Computed values

With r²SCAN, we obtain for Pd$_6$CuSn$_2$ (P4$_2$/mnm, No. 136) a density of states within about 0.4 eV of the Fermi level of 0.374 states/eV per atom. With HSE06+D3, we obtain for a nanosheet of SiP (R3m, No. 160) (2 layers) a theoretical smallest direct gap of 2.751 eV. When bulk SiP (Cmc21) is measured, the band gap is 1.71 eV. With HSE, we obtain for the (110) beta-BaZrF$_6$ surface (9.5 Å film) an ionization potential of 9.87 eV. With HSE, we obtain for Vac$_\text{Pd}$ (q = 0) in ScPdGa (P-6m2, No. 187) (36-atom cell) a density of states within about 0.4 eV of the Fermi level of 0.424 states/eV per atom. With rVV10, we obtain for a sheet of HgNO3I (Pnma) (2 layers) a cleavage energy of 0.29 J/m². Calculations on a (110) film of Ba3Ga2 (about 12 Å thick, with Ca for the outermost Ba) with HSE yield a theoretical band gap of 0.00 eV. With vdW-DF2, we obtain for the (100) surface of LaO2 (P-1) (8.8 Å film) (remark: doubtful) a work function of 4.99 eV. Calculations on the (11-20) LaNiGe surface (P6$_3$/mmc, No. 194) (4.1 Å film) with HSE yield a theoretical band gap of 0.00 eV. Calculations on the (010) surface of NiV2Se4 (C2/m) (5.0 Å film) with r²SCAN yield a surface energy of 0.46 J/m². With r2SCAN+rVV10, we obtain for As$_\text{S}$ (site 1 of 5) in Cd$_5$ZnS$_5$Se (Cm, No. 8) (10% As) (remark: doubtful) a net spin moment of the cell of 0.261 μB and a largest spin moment on one atom of 0.078 μB. Calculations on Ga substituting for In in Mg3Pd4In2 (P-3m1) (1 in 8) with GGA-PBEsol yield a substitution energy of -0.14 eV. With MACE-MPA-0 (machine-learned potential), we obtain for Sn$_\text{Bi}$ (12-fold site) in Ba$_5$Bi$_2$O$_2$ (P4/mmm, No. 123) (1 in 8) a substitution energy of 0.87 eV. With r²SCAN, we obtain for a neutral S vacancy (site 2 of 2) in Pb7S3Se4 (C2/m) (42-atom cell, from the pure elements) a formation energy of 2.51 eV. Calculations on a sheet of VTeI (P21/m) (2 layers) with PBEsol+DMFT yield a largest lasting moment of a d shell in the paramagnet of 2.733 μB and a largest instantaneous moment of a d shell of 3.022 μB. Calculations on the (100) SrRu$_2$GeAs surface (I4mm, No. 107) (8.5 Å film) with LDA yield a work function of 4.22 eV. With HISS, we obtain for P$_\text{S}$ (5-fold site) in RbAlS$_2$ (Ama2, No. 40) (1 in 16) (remark: doubtful) a theoretical widest gap near the Fermi level of 2.503 eV. With BEEF-vdW, we obtain for the (10-11) FeCo$_4$ surface (P-3m1, No. 164) (8.5 Å film) a work function of 4.80 eV. With r²SCAN, we obtain for BiSbP$_2$ (Pm, No. 6) a theoretical band gap of 0.00 eV. Calculations on Al$_\text{Fe}$ in beta-FeSO$_4$ (1 in 8) with r²SCAN yield a net spin moment of the cell of 27 μB and a largest spin moment on one atom of 3.471 μB. Calculations on Ga$_\text{Se}$ (q = 0) in TlSe-type InGaSe$_2$ (I4/mcm, No. 140) (32-atom cell, from the pure elements) with GGA-PBEsol yield a formation energy of 2.34 eV. With r²SCAN, we obtain for Sr substituting for Y in Ba2YB2O6Cl (P21/m) (1 in 4) a net spin moment of the cell of 0.999 μB and a largest spin moment on one atom of 0.074 μB. Calculations on the (10-10) Ni$_3$In surface (P6$_3$/mmc, No. 194) (4.6 Å film) with PBEsol+SOC yield a net magnetic moment of 0.23 μB per atom. Calculations on the (100) Nb$_2$WSi$_2$ surface (P4/mbm, No. 127) (9.8 Å film) with MS-PBEl yield a work function of 4.26 eV. Calculations on Vac$_\text{O}$ (q = 0) (site 4 of 4) in Sc$_2$TaNbO$_8$ (P2, No. 3) (24-atom cell) with r²SCAN yield a mean outward shift of the defect site's first shell of neighbours of -0.015 Å and a largest shift of a host atom of 0.058 Å. Calculations on Sn$_4$GeSiC$_2$ (Pm, No. 6) with GGA-PBEsol yield a volume of 22.1 Å³ per atom. Calculations on neutral interstitial oxygen in ZnB2CrO6 (No. 148) (40-atom cell) with r2SCAN+rVV10 yield a net spin moment of the cell of 8 μB and a largest spin moment on one atom of 1.910 μB. Calculations on Pb substituting for In (site 2 of 2) in KInCl3 (R-3) (25% Pb) with vdW-DF-C09 (remark: doubtful: the moment doesn't fit the electron count, so bands are partly filled on this k-mesh) yield a net spin moment of the cell of 0.778 μB and a largest spin moment on one atom of 0.291 μB. Calculations on the (100) Ni$_3$Si surface (I4/mmm, No. 139) (8.7 Å film) with HSE03 yield a density of states within about 0.2 eV of the Fermi level of 0.683 states/eV per atom. With LDA, we obtain for a nanosheet of GaSe$_2$ (P-1, No. 2) (2 layers) an ionization potential of 4.81 eV. With HISS, we obtain for a sheet of ZrSn4S10 (C2/m) (1 layer) an ionization potential of 7.74 eV. Calculations on W$_\text{Ti}$ in Zr$_2$Ti$_3$Ir (R-3m, No. 166) (1 in 12) with TM yield a density of states within about 0.4 eV of the Fermi level of 1.120 states/eV per atom. Calculations on the (11-20) surface of SrScPt2Ga2 (P-3m1) (8.8 Å film) with HSE yield a theoretical band gap of 0.00 eV.